Calculated properties

compound & symmetry & case & experiment & method & remark & calculated direct band gap [eV] \\
\hline
double perovskite Cs2NaFeCl6 & Fm-3m & - & band gap = 2.07 eV & vdW-DF3-opt2 & - & 0.72 \\
tetragonal bismuth(III) oxychloride & - & r2SCAN+rVV10 optimized structure & smallest direct gap = 3.5 eV (298 K, optical absorption) & r2SCANh & - & 4.12 \\
β-NaFeO2-type zinc germanium dinitride & - & geometry optimized with r2SCAN & band gap = 3.3 eV (orthorhombic, direct) & G0W0@r2SCAN & - & 3.45 \\
tetragonal Sm₂Ti₂O₅S₂ & I4/mmm & geometry optimized with r2SCAN & band gap = 2.1 eV & HLE17 & 4f levels left out & 0.78 \\
defect chalcopyrite zinc selenogallate & - & geometry optimized with r2SCAN & band gap = 2.2 eV (defect chalcopyrite, 298 K, approximate) & r2SCANh & - & 2.60 \\
rhombohedral LiBaB₉O₁₅ & R3̄c & - & - & B3LYP & - & 7.59 \\
orthorhombic MoBr₃ (molybdenum(III) bromide) & Pmmn & - & - & RPBE & it relaxed far from the starting structure & 1.61 \\
monoclinic Ba(N₃)₂ (barium diazide) & P2₁/m & - & - & HSEsol & - & 5.09 \\
marcasite-type ruthenium diantimonide & - & - & smallest direct gap = 0.79 eV (orthorhombic marcasite-type, single crystal, along c, infrared reflectivity) & r2SCANh & - & 1.01 \\
scheelite-type hafnium germanate & - & - & - & MS2 & - & 4.76 \\
orthorhombic zinc monoarsenide & - & geometry optimized with r2SCAN & - & QSGW & - & 1.47 \\
rock-salt vanadium(II) oxide & Fm3̄m & - & - & DFT-PBE & - & 0.80 \\
orthorhombic Pd(IO₃)₂ (palladium(II) iodate) & Pbca & r2SCAN+rVV10 optimized structure & - & DD-RSH-CAM with spin-orbit coupling & - & 4.39 \\
triclinic Tl₄Ta₂S₁₁ & P1̄ & r2SCAN+rVV10 optimized structure & - & HLE17 & - & 1.66 \\
orthorhombic IrS₂ (iridium disulphide) & Pnma & - & optical gap = 0.9 eV (298 K) & revPBE+D3 & - & 0.66 \\
orthorhombic KH₃Se₂O₆ (potassium trihydrogen selenite) & Pbcn & r2SCAN+rVV10 optimized structure & optical gap = 4.9 eV (single crystal, 298 K, approximate value, optical absorption edge) & HSE06 with spin-orbit coupling & - & 6.07 \\
cubanite (CuFe₂S₃) & - & - & - & optB88-vdW & - & 0.25 \\
orthorhombic Sr₄V₂O₄(Se₂O₅)(SeO₃)₄ & Fdd2 & - & band gap = 2.66 eV (powder, UV-vis diffuse reflectance) & r2SCANh & - & 3.88 \\
orthorhombic Na₂W₂O₇ (disodium ditungstate) & Cmce & - & - & HSE06, corrected for spin-orbit coupling & - & 5.38 \\
half-Heusler TiPtSn & F-43m & - & - & r2SCAN+rVV10 & - & 1.69 \\
monoclinic NaB₃O₅ (sodium triborate) & P2₁/c & - & - & r2SCAN0 & - & 8.23 \\
Bi2ZnB2O7 & Pba2 & on the r2SCAN structure & - & B3LYP & - & 4.38 \\
B1 rubidium fluoride & - & geometry optimized with r2SCAN & band gap = 10.35 eV (NaCl structure) & G0W0@r2SCAN & - & 9.79 \\
monoclinic Bi₇O₅F₁₁ & C2 & - & band gap = 4.05 eV (UV-vis diffuse reflectance) & HSE06+D3 & - & 5.37 \\
RuIn3 & P42/mnm & on the r2SCAN structure & - & DD-r2SCANH with spin-orbit coupling & - & 0.98 \\
monoclinic Li₂WO₃(TeO₃) & P2₁/c & - & - & r2SCAN0 & - & 6.04 \\
orthorhombic PbBi₂S₄ & Pnma & - & - & DFT-HSE06 & it relaxed far from the starting structure & 1.76 \\
orthorhombic LaGaO3 & Pnma & - & band gap = 4.4 eV (orthorhombic perovskite) & DFT-r2SCAN & - & 4.42 \\
YAB (YAl3(BO3)4) & R32 & - & optical gap = 7.29 eV (vacuum-ultraviolet transmission cutoff) & HSE06+D3 & - & 7.49 \\
sillenite-type bismuth silicon oxide & - & geometry optimized with r2SCAN & - & DFT-HSE06 & - & 3.92 \\
orthorhombic dicalcium germanide & - & geometry optimized with r2SCAN & - & DD-RSH-CAM with spin-orbit coupling & - & 0.68 \\
Sb2O3 & Fd-3m & - & Sb2O3 (orthorhombic, Pccn): optical gap = 3.3 eV & vdW-DF2 & - & 3.34 \\